When NaCaMnO4 (space group Cmcm) is calculated with harmonic phonons (r2SCAN+U, with PBEsol+U's Born charges), the softest zone-centre optic mode frequency (r²SCAN+U, negative when imaginary) is -22 cm⁻¹, the r2SCAN+U wavenumber of the highest optical mode at Γ excluding the non-analytical term is 872 cm⁻¹, the minimum phonon frequency over cell-doubling q-points calculated with r2SCAN+U (negative values indicate imaginary modes) is 0 cm⁻¹, the wavenumber of the largest imaginary mode at the r²SCAN+U level (written as negative, 0 if absent) is -22 cm⁻¹ and the highest lattice vibrational frequency from r2SCAN with a Hubbard U correction is 913 cm⁻¹.
When MnGe2 (space group I4/mcm) is calculated with r2SCAN meta-GGA, the bulk modulus B0 is 88 GPa.
We ran r2SCAN+rVV10 on alpha-cobalt iodide(01-11) and found that its γ_surf is 0.32 J m-2.
We ran r2SCAN meta-GGA on La3GaO6 (space group Cmc21) and found that its hydrostatic piezoelectric strain constant is 1.9 pC/N, its lowest eigenvalue of the piezoelectric strain tensor d_3jk (field along polar axis 3) is -0.86 pC/N, its maximum shear-mode piezoelectric charge coefficient is 4.9 pC/N and its largest squared coupling factor of the thickness-shear mode is 0.6 %.
As measured, Ga2AlN3 (alloy, P63mc) has a band gap of 4.09 eV (film, photoluminescence peak). When Ga2AlN3 (space group Imm2) is calculated with DD-r2SCANH with spin-orbit coupling, the calculated Eg is 4.42 eV.
When Fe3GaGe2 (space group P6/mmm) is calculated with r2SCAN, harmonic, the minimum optical phonon frequency at q = 0 (r2SCAN, imaginary given as negative) is 115 cm⁻¹, the highest Γ-point phonon frequency without LO-TO splitting (r2SCAN) is 315 cm⁻¹, the min. cell-doubling phonon freq. (r2SCAN, imaginary as negative) is 88 cm⁻¹, the r2SCAN imaginary soft-mode frequency (most negative value, 0 if none) is 0 cm⁻¹, the highest r2SCAN phonon frequency is 319 cm⁻¹ and the first moment of the normalized r2SCAN phonon density of states is 201 cm⁻¹.
We ran HSE06 hybrid DFT on BaCuTeF (space group P4/nmm) (no spin) and found that its cell volume per atom is 23.3 A^3/atom.
We ran r2SCAN meta-GGA on La2Al3Sn (space group Pmm2) and found that its bulk modulus B0 is 66 GPa.
When In2(CN2)3 (space group R-3c) is calculated with Boltzmann equation in r2SCAN, the Wigner coherence term as a fraction of the total lattice thermal conductivity at 300 K (r2SCAN, Boltzmann transport) is 9.45 %, the lattice thermal conductivity anisotropy ratio κ_max/κ_min at 300 K (BTE, r2SCAN) is 1.93, the κ_lat along the lowest-conductivity axis (T = 300 K, BTE, r²SCAN) is 3.41 W/m·K, the mean fractional phonon linewidth ⟨Γ/ω⟩ at T = 300 K from r²SCAN is 2.5 % and the r2SCAN direction-averaged lattice thermal conductivity κL at 300 K is 4.47 W/m·K.
When Sr2SiSe2S2 (space group Ama2) is calculated with r2SCAN+rVV10, the calculated density is 3.86 g/cm³, the E_compound − E_competing phases is 13 meV/atom and the E_coh per atom is 4.62 eV/atom.
When Na2ZnV2O7 (space group P-421m) is calculated with r2SCAN+rVV10, the magnetic moment is 0.00 Bohr magnetons per atom.
We ran r2SCAN meta-GGA on MgMnN2 (space group R-3m) and found that its formation energy is -0.85 eV/atom.
We ran HSE06 hybrid DFT on Ga3AlN4 (space group Pmn21) and found that its cell volume per atom is 11.1 A^3/atom.
We ran the Bethe-Salpeter equation (on r2SCAN's bands) on NaNdBr4 (space group P2/c) and found that its S1 exciton binding energy (BSE) is 1.279 eV, its energy of the lowest singlet exciton relative to the lowest triplet is 213.8 meV, its lowest bright exciton oscillator strength for optimally polarised light is 0.4 per nm³, its total oscillator strength density of the lowest-lying bright exciton is 0.12 per nm³, its offset above S1 of the lowest singlet exciton that is not optically dark is 24 meV and its energy of the first bright exciton relative to the lowest singlet exciton is 320 meV.
We ran r2SCAN meta-GGA on Ba4PdO6 (space group R-3c) and found that its r2SCAN-BTE κl ∥ a at 300 K is 2.65 W/m·K, its lattice thermal conductivity along the b axis at 300 K (BTE, r2SCAN) is 2.65 W/m·K, its κph ∥ c (300 K, BTE, r2SCAN) is 3.25 W/m·K, its Λ at κ_cum/κL = 0.5 (r2SCAN phonon BTE, 300 K) is 20.1 nm, its isotope-pure κph at T = 300 K, averaged over directions (BTE, r2SCAN) is 2.86 W/m·K and its four-phonon scattering rate of heat-carrying phonons normalized to their total rate at 300 K (Boltzmann equation, r2SCAN functional) is 5.7 %.
When Na6WP4 (space group P63mc) is calculated with r2SCAN meta-GGA, the calculated density is 2.88 g/cm³, the E_compound − E_competing phases is -72 meV/atom and the E_coh per atom is 3.09 eV/atom.